Simulation summary

Compound & Space group & Functional & Volume [Å³/atom] & experimental value \\
\hline
potassium gadolinium telluride (KGdTe$_2$) & #166 & r²SCAN+rVV10 & 36 & volume 35.66 Å³/atom (diffraction) \\
Al5O3N3 & Pmm2 & r2SCAN & 11 & - \\
monoclinic aluminium niobate & #12 & r2SCAN & 12 & - \\
Sr$_3$Se$_2$S & #164 & r²SCAN+rVV10 & 29 & - \\
thallium(I) molybdate (Tl$_2$MoO$_4$) & #5 & r2SCAN & 20 & Tl2MoO4 (P-3m1): volume 19.68 Å³/atom (350 K, diffraction) \\
hafnium tin fluoride (HfSnF$_6$) & #225 & r2SCAN & 21 & - \\
Gd$_2$CCl & #166 & r2SCAN & 20 & - \\
KSbS2 & C2/c & r²SCAN+rVV10 & 29 & - \\
KPrF4 & Pnma & r2SCAN & 15 & volume 15.40 Å³/atom (293 K, diffraction) \\
Cu2MgSnSe4 & P-42m & r2SCAN & 24 & - \\
zinc(II) sulfide (ZnS) & #186 & r2SCAN & 20 & ZnS (16-layer polytype, P63mc): volume 19.78 Å³/atom (diffraction) \\
lithium rhodium hydride (Li$_4$RhH$_4$) & #87 & r2SCAN & 9 & volume 9.18 Å³/atom (diffraction) \\
barium strontium titanium sulfide (BaSrTiS$_4$) & #11 & r²SCAN+rVV10 & 27 & - \\
BiCrTeO$_6$ & #163 & r²SCAN+U & 13 & - \\
magnesium vanadium oxide (Mg$_2$VO$_3$) & #164 & r²SCAN+U & 10 & - \\
Pm2O3 & P-3m1 & r2SCAN & 15 & - \\